Calculated properties

At the r2SCAN meta-GGA level, rhombohedral GaLaO3 ((0001) plane strained biaxially by +2.4%, remaining dimensions unchanged) shows a theoretical energy gap of 3.84 eV. Measurements on unstrained GaLaO3 (orthorhombic perovskite, Pnma) find a band gap of 4.4 eV.

At the DFT (PBEsol) level, wurtzite gallium phosphide (space group P6_3mc, no. 186) shows a mean atomic volume of 20.1 Å3/atom. When GaP (F-43m) is measured, the volume is 20.24 Å³/atom (diffraction).